Calculated properties

Q: What does optB88-vdW give for rock-salt strontium oxide?
A: The computed band gap is 3.3 eV.
When SrO (Fm-3m) is measured, the band gap is 5.8 eV.

Q: What does r2SCAN meta-GGA give for cubic barium titanate (space group Pm-3m)?
A: The computed band gap is 2.2 eV.
Experimentally, it has a band gap of 3.41 eV (thermal gap from high-temperature equilibrium conductivity (above 600 C), conductivity minimum vs PO2).

Task: estimate the GW (G0W0 from PBE) result for 3C-SiC (space group F-43m).
Answer: computed band gap 2.2 eV
Experiment gives SiC (F-43m) a band gap of 2.4 eV (3C, indirect).

Q: What does GW (G0W0 from PBE) give for 2H-lead iodide (space group P-3m1) (under biaxial strain of +1.5% in the (0001) plane)?
A: The computed band gap is 3.0 eV.
As measured, unstrained PbI2 (hexagonal, P-3m1) has a band gap of 2.32 eV (298 K).

Task: estimate the PBE+D2 result for GeMo2SnTe6 (space group R3) (-1.5% biaxial strain in the (0001) plane).
Answer: computed band gap 0.0 eV

Q: What does LDA (VWN) give for SrAl2PbO6 (space group P4/mmm) (at 2 GPa)?
A: The computed band gap is 0.0 eV.

Task: estimate the RPBE result for Ti₂Zr₂MoC₅ (space group R3m) (under biaxial strain of +3% in the (0001) plane).
Answer: computed band gap 0.0 eV

Q: What does DFT (PBE) give for WNbCSi (space group R3m) (under biaxial strain of +1.2% in the (0001) plane)?
A: The computed band gap is 0.0 eV.

Task: estimate the revTPSS result for cubic perovskite lead hafnate.
Answer: computed band gap 2.4 eV
When PbHfO3 (perovskite, Pbam) is measured, the band gap is 3.4 eV (optical measurement).

Q: What does optB88-vdW give for ordered NaCl₀.₈Br₀.₂ (space group R-3m) (under biaxial strain of -2.25% in the (0001) plane)?
A: The computed band gap is 4.2 eV.

Q: What does HSE06@PBE give for ordered AlAs₀.₅Sb₀.₅ (space group R3m) (under biaxial strain of -1.6% in the (0001) plane)?
A: The computed band gap is 1.0 eV.

Task: estimate the PBEsol+U result for GeSi₂O₆ (space group C222).
Answer: computed band gap 4.5 eV

Q: What does HSE06@PBE give for yttrium tantalate (YTaO₄) (space group P-4m2)?
A: The computed band gap is 4.4 eV.
Experiment gives YTaO4 (phase not stated) an optical gap of 5.1 eV (undoped, absorption and luminescence spectra).

Task: estimate the DFT (PBEsol) result for RuAl₂Co (space group Fm-3m) (pressure: 5 GPa).
Answer: computed band gap 0.0 eV

Q: What does r2SCAN meta-GGA give for BaS2 (space group C2/c)?
A: The computed band gap is 1.8 eV.
In experiments on BaS2 (C2/c), the band gap is 2.72 eV (nanostructure, diffuse reflectance).

Task: estimate the DFT (PBE) result for B1 cadmium sulfide.
Answer: computed band gap 0.2 eV
Measurements on CdS (P63mc) find a band gap of 2.58 eV (at 1.3 K).